Computed values

(11-20)-oriented WMoN surface in R3m, no. 160, 4.3 Å thick film by DFT (LDA) => electron work function 4.48 eV
(11-20)-oriented TlIn surface in R-3m, no. 166, 10.4 Å thick film by DFT-PBEsol => electron work function 3.67 eV
(100)-oriented TiVO4 surface in Cmmm, no. 65, 12.9 Å thick film by DFT-PBEsol => electron work function 5.72 eV
ScNbS4 in P2/m, no. 10, 2D form, 1L nanosheet by DFT-PBE => electron work function 6.24 eV
Sr4As2O, (100) film, about 7 Å thick (on the ordered crystal's own axes), with Pb for the outermost Sr by DFT (LDA) => electron work function 3.59 eV
rhombohedral graphite (C) in R-3m, no. 166, 2D form, 1L nanosheet by rVV10 => electron work function 4.28 eV; vs expt.: C (graphene monolayer, P63/mmc): work function = 4.4 eV (monolayer, UPS)
CoPd in P-6m2, (11-20) surface, 5.3 Å film by DFT-PBE => electron work function 4.42 eV
TaSiAs in P4/nmm, (100) surface, 7.0 Å film by DFT-PBEsol => electron work function 4.58 eV
Ni2InBi in Pmn21, (100) surface, 4.1 Å film by vdW-DF-cx => electron work function 3.93 eV
Mg2Si, (111) film, about 15 Å thick, with Pb for the outermost Mg by DFT-PBEsol => electron work function 3.43 eV
ordered In0.5Ga0.5Te, Cd_Ga defect in a sheet, 1/9 substitution by PBEsol+D3 => electron work function 5.08 eV
(10-10)-oriented Mn3Ir surface in P63/mmc, no. 194, 13.4 Å thick film by DFT-PBEsol (remark: doubtful) => electron work function 4.96 eV
BAs in P63/mmc, sheet, 4 layers by DFT (LDA) (remark: doubtful) => electron work function 5.17 eV
GeBi2Se4 in R3m, no. 160, 2D form, 1L nanosheet by rev-vdW-DF2 (remark: doubtful) => electron work function 5.91 eV
(001)-oriented beta-FeB surface in Pnma, no. 62, 9.9 Å thick film by DFT-PBEsol => electron work function 4.85 eV; vs expt.: FeB (Pnma): work function = 3.6 eV
(110)-oriented LaGaSb2 surface in C2221, no. 20, 8.5 Å thick film by DFT-r2SCAN => electron work function 4.52 eV
(11-20)-oriented HfTiTaN3 surface in P3m1, no. 156, 6.1 Å thick film by DFT (LDA) => electron work function 3.69 eV
ZrTa in Cmmm, (010) surface, 7.2 Å film by r²SCAN+D3(BJ)-ATM+SOC => electron work function 4.25 eV
(110)-oriented ordered Ti0.5Zr0.5C surface in P4/mmm, no. 123, 15.9 Å thick film by DFT-PBE => electron work function 4.08 eV
B20 NiSi in P213, (001) surface, 4.5 Å film by DFT-PBEsol => electron work function 4.76 eV; vs expt.: NiSi (Pnma): work function = 4.82 eV
(010)-oriented Pt5NiSi3 surface in Amm2, no. 38, 16.9 Å thick film by DFT-r2SCAN => electron work function 5.15 eV
(100)-oriented orthorhombic NiGe surface, 8.0 Å thick film by DFT-PBE => electron work function 4.62 eV
RuAl, film with its surfaces parallel to the (110) planes, approximately 12 Å thick, with Mg on the outermost Al sites by DFT-PBE => electron work function 3.89 eV
HfSSe, I substituting for S in a sheet, 25% I by DFT-PBEsol (remark: doubtful) => electron work function 4.56 eV
(010)-oriented Ta2WCN2 surface in Amm2, no. 38, 9.2 Å thick film by DFT-PBE => electron work function 4.44 eV
TaWMo in Fmm2, (010) surface, 11.5 Å film by DFT (LDA) => electron work function 4.52 eV
zinc-blende GaBi in F-43m, (110) surface, 6.7 Å film by r²SCAN+rVV10 => electron work function 4.34 eV
GaSBr, As_S defect in a sheet, 25% As-doped by DFT-PBEsol (remark: doubtful) => electron work function 5.85 eV
B2 FeRh in Pm-3m, (110) surface, 12.8 Å film by optB88-vdW => electron work function 4.75 eV
TiSTe in P3m1, sheet, 3 layers by DFT (LDA) (remark: doubtful) => electron work function 4.92 eV
(10-10)-oriented CuZn surface in R-3m, no. 166, 3.8 Å thick film by DFT-PBEsol => electron work function 4.35 eV
(100)-oriented tetragonal ZrAl3 surface, 8.0 Å thick film by DFT-PBEsol => electron work function 4.31 eV; vs expt.: ZrAl3 (phase not stated): work function = 3.31 eV (1400 K, approximate)